phonons at Γ and the response to a field (r²SCAN+rVV10) gives BiTaO4 in Pnna an effective POP energy of 63 meV.
r²SCAN+U predicts that Li2NiO2F in C2/m has an E_f of -2.06 eV/atom.
HSE06 hybrid DFT gives In5SnSb3Te in P1 (temperature: 300) (remark: k-mesh untested) a maximum directional lattice thermal conductivity κ_lat at T = 300 K (BTE with HSE06 force constants) of 6.00 W/m·K, a mean phonon thermal conductivity κph at 300 K for isotopically pure material (Boltzmann transport, HSE06) of 5.95 W/m·K, a HSE06 lattice thermal conductivity in the a direction at 300 K from the phonon BTE of 5.89 W/m·K, a phononic thermal conductivity κph parallel to the crystallographic b axis at 300 K from the BTE at the HSE06 level of 5.96 W/m·K and a HSE06 lattice thermal conductivity κ_lat in the c direction at 300 K from the phonon Boltzmann equation of 5.89 W/m·K.
r2SCAN meta-GGA gives Nb3BeC in Cmcm a ρph(300 K) along the best-conducting direction (r2SCAN, SOC-corrected where applicable) of 15.63 uOhm cm.
r²SCAN+U predicts that Sr2Mn2O5 in Pbam (remark: without scattering by spins) has a κph,a (300 K, r2SCAN+U BTE) of 4.52 W/m·K, a b-axis lattice thermal conductivity κl at T = 300 K from Boltzmann transport theory at the r²SCAN+U level of 4.15 W/m·K, a r²SCAN+U Boltzmann transport lattice thermal conductivity κ_lat along [001] at 300 K of 6.37 W/m·K, a largest principal value of the r2SCAN+U BTE lattice thermal conductivity tensor at 300 K of 6.37 W/m·K and a r2SCAN+U BTE mean phonon thermal conductivity at 300 K neglecting phonon-isotope scattering of 5.03 W/m·K.
r²SCAN+rVV10 predicts that NaInS2 in R-3m has a cell volume per atom of 20.6 Å^3/atom. Experiment gives it a volume of 20.76 Å³/atom (diffraction).
r2SCAN meta-GGA gives SrCd3O4 in Cmmm a bulk modulus of 130 GPa.
HSE06 hybrid DFT gives Mg2Ge2As3P in C2 a theoretical E_gap of 1.83 eV.